[PW91] triclinic SnGeSi2O8 (space group P1): calculated band gap = 2.74 eV
[vdW-DF-cx] tetragonal ordered Ge2.5Si0.5N4 (space group I-4), +4.5% [100]/[001] shear strain: calculated band gap = 1.81 eV
[PBEsol] tetragonal Ta5Ge3 (space group I4/mcm), +0.75% isotropic strain within the (001) plane: calculated band gap = 0.00 eV [lab value: unstrained Ta5Ge3 (α, I4/mcm): band gap 0 eV (metallic, no gap)]
[GW (G0W0 from PBE)] monoclinic LiPSe2 (space group Cc), (100)-plane biaxial strain: +2.4%, cell clamped out of plane: calculated band gap = 1.92 eV
[PBE] TiSnS4, nanosheet, in-plane εxx = εyy = -1.5%: calculated band gap = 0.00 eV
[PBE0] rhombohedral silver chromium disulfide (space group R3m): calculated band gap = 2.55 eV
[HSE06@PBE] orthorhombic ordered Sn0.5Ge0.5S (space group Pmn21): calculated band gap = 1.27 eV
[PBE+D3] trigonal ordered ZnS0.5Se0.5 (space group P3m1): calculated band gap = 1.37 eV
[HSE06@PBE] tetragonal lithium indium oxide (space group P4/nmm), -1.5% isotropic strain within the (001) plane: calculated band gap = 2.59 eV [lab value: LiInO2 (I41/amd): optical gap 4.0 eV (from a Tauc plot, at an unstated temperature, by diffuse reflectance, on a powder)]
[WC] rhombohedral InGaO3 (space group R-3), +2.4% isotropic strain within the (0001) plane: calculated band gap = 1.33 eV [lab value: unstrained InGaO3 (β-Ga2O3 type, C2/m): band gap 3.3 eV (approximate)]
[GW (G0W0 from PBE)] tausonite (strontium titanate): calculated band gap = 3.30 eV [lab value: band gap 3.2 eV (cubic perovskite)]
[PBEsol] wurtzite silicon carbide, -1.5% uniaxial deformation along [0001]: calculated band gap = 2.17 eV [lab value: unstrained SiC (2H, P63mc): band gap 3.2 eV]
[HSE06@PBE] monoclinic ordered Si1.5Ge1.5N4 (space group Pm), +1% isotropic strain within the (001) plane: calculated band gap = 4.42 eV
[LDA] Ni3Sn2Bi2 (space group C2/m), -3% biaxial strain in the (010) plane: calculated band gap = 0.00 eV
[PBEsol] orthorhombic IrNi5Cu2Al8 (space group Cmmm), +2.4% uniaxial deformation along [100]: calculated band gap = 0.00 eV
[HSE06@PBE] CsAu3Se2 (space group P-3m1), on the lattice of CsAu3S2: calculated band gap = 1.95 eV
[HSE06@PBE] 6H-cadmium iodide (space group P-3m1), (0001)-plane biaxial strain: +3%, cell clamped out of plane: calculated band gap = 3.06 eV [lab value: unstrained CdI2 (phase not stated): band gap 3.48 eV]
[PBEsol] cubic sodium oxide (space group Fm-3m), +1.6% isotropic strain within the (110) plane: calculated band gap = 1.83 eV
[r2SCAN] tetragonal InGa4As2Sb3 (space group I-4m2), +2.4% isotropic strain within the (001) plane: calculated band gap = 0.00 eV
[HSEsol] SrSi2 (space group P4132) (remark: doubtful: the step to a band edge, which was taken from another method's bands, may not hold here): calculated band gap = 0.00 eV [lab value: band gap 0.04 eV (polycrystal, electrical transport)]
[PBE] orthorhombic Pd3AuCu4 (space group Pmm2), -1% uniaxial deformation along [001]: calculated band gap = 0.00 eV
[PBEsol] wurtzite zinc telluride (space group P63mc): calculated band gap = 1.27 eV [lab value: ZnTe (P63mc): band gap 2.3 eV (nanostructure, micro-photoluminescence of single nanowires at room temperature)]
[r²SCAN+rVV10] hexagonal NbMoSe4 (space group P-6m2), -2.4% isotropic strain within the (0001) plane: calculated band gap = 0.00 eV
[HSE06] ZnP4 (space group P21/c): calculated band gap = 0.72 eV
[HSE03] orthorhombic ordered Ga0.5Al0.5As (space group Pmn21): calculated band gap = 1.63 eV
[PBEsol] rhombohedral Au4Li (space group R-3m), -0.5% isotropic strain within the (0001) plane: calculated band gap = 0.00 eV
[AM05] hexagonal HfZr2N3 (space group P-6m2), (0001)-plane biaxial strain: +1%, cell clamped out of plane: calculated band gap = 0.00 eV
[HSE06@PBE] rhombohedral In8TeSSe6 (space group R3m), (0001)-plane biaxial strain: -3%, cell clamped out of plane: calculated band gap = 1.36 eV
[r2SCAN] monoclinic Nb2TiVS8 (space group Cm): calculated band gap = 0.00 eV
[r2SCAN] orthorhombic Ni6Ag2BiSb (space group Pmm2): calculated band gap = 0.00 eV
[PBEsol] rhombohedral zinc silicon nitride (space group R-3m), in the ZnGeN2 lattice: calculated band gap = 1.56 eV
[PBE] Hf2SnGeO8 (space group Immm), +0.5% biaxial strain in the (100) plane: calculated band gap = 2.04 eV